compound; space group; method; result; experiment
ordered W0.5Mo0.5S2; Amm2, #38; r2SCAN with spin–orbit coupling; "valence spin splitting 0.00 meV; conduction spin splitting 56 meV"; -
intermetallic ThRuHg; Cmcm, #63; r²SCAN; "colour CIELAB (L*) 78; colour CIELAB (a*) 2; colour CIELAB (b*) -3; colour CIELAB (C*) 3"; -
C3H6KO7P; P212121; r2SCAN+rVV10; "electrons per atom (filled shells, P 3p) 1.1; band centre from the valence band top (filled shells, P 3p) -5.51 eV; electrons per atom (filled shells, O 2p) 4.9; band centre from the valence band top (filled shells, O 2p) -3.39 eV"; -
intermetallic Ca5Pd6Sn; Immm, #71; r²SCAN; "plasma frequency 3.70 eV; rms Fermi velocity 5.42 ×10⁵ m/s; resistivity times mean free path 21.3 ×10⁻¹⁶ Ω m²; lowest plasma frequency 3.26 eV; highest plasma frequency 3.97 eV; resistivity times mean free path along best axis 18.3 ×10⁻¹⁶ Ω m²"; -
intermetallic Zr3Au2Al7; R-3m, #166; r²SCAN; "plasma frequency 3.28 eV; rms Fermi velocity 5.11 ×10⁵ m/s; resistivity times mean free path 24.6 ×10⁻¹⁶ Ω m²; lowest plasma frequency 2.88 eV; highest plasma frequency 3.46 eV; resistivity times mean free path along best axis 22.0 ×10⁻¹⁶ Ω m²"; -
C12H11BrN2O; P-1, #2; r2SCAN+rVV10 shifted to the HSE06 gap; "onset of direct absorption at 1 per μm 4.09 eV; computed onset above band gap 0.06 eV; onset of direct absorption at 10 per μm 4.13 eV; direct absorption at 589 nm 0.00 per μm; efficiency of an ideal solar cell 0.5 μm thick by direct absorption 0.0 %"; -
rock salt cerium monotelluride; -; r2SCAN+rVV10; volume 32.9 Å³/atom; volume = 31.95 Å³/atom (diffraction)
ScCoRuIn; F-43m; r²SCAN; mean spins with what they induce (Co) 0.80 μB; -
silver copper sulfide AgCuS2; Pmmm, #47; r²SCAN; "states at the Fermi level per eV per atom of its element (Ag 4d) 0.20; states at the Fermi level per eV per atom of its element (Cu 3d) 0.29; states at the Fermi level per eV per atom of its element (S 3p) 0.52"; -
lanthanum magnesium aluminum nitride La2MgAlN; P4/mmm, #123; r²SCAN; "nearest neighbours (Mg–N) 2.19 Å; nearest neighbours (La–N) 2.57 Å; nearest neighbours (La–Al) 3.38 Å"; -
titanium niobium indium carbide Ti2Nb4In3C3; C2/c, #15; r²SCAN; "states at the Fermi level per eV per atom of its element (Ti 3d) 0.60; states at the Fermi level per eV per atom of its element (Nb 4d) 0.55; states at the Fermi level per eV per atom of its element (In 5s) 0.007; states at the Fermi level per eV per atom of its element (In 5p) 0.13; states at the Fermi level per eV per atom of its element (C 2p) 0.052"; -
C3N4Ti8; C2/m, #12; r²SCAN; volume 10.4 Å³/atom; -
N12OP6Zn4; I-43m, #217; r²SCAN; "bulk over shear modulus 1.85; longitudinal sound speed 8.46 km/s; transverse sound speed 4.74 km/s; mean sound speed 5.28 km/s; Debye temperature 701 K; minimum lattice thermal conductivity 2.0 W/(m K)"; -
dolomite-type barium titanium borate; R-3, #148; GW (G₀W₀@r2SCAN); "computed least direct gap 5.00 eV; quasiparticle weight at valence top 0.75; quasiparticle weight at conduction bottom 0.73; computed band gap with spin-orbit coupling 5.00 eV; computed least direct gap with spin-orbit coupling 5.00 eV"; -
K2(HCO3)F·H2O; P2_1/m, #11; r²SCAN; hole mass (along a) 5.3 m_e; -
cesium thallium bromide CsTl3Br4; Cmmm, #65; r2SCAN+rVV10; "electron density of states mass 0.66 m_e; effective density of conduction states at 300 K 1.4e+19 per cm³; distance to the next conduction band 0.32 eV; hole mass 0.52 m_e; hole density of states mass 0.71 m_e; effective density of valence states at 300 K 1.5e+19 per cm³"; -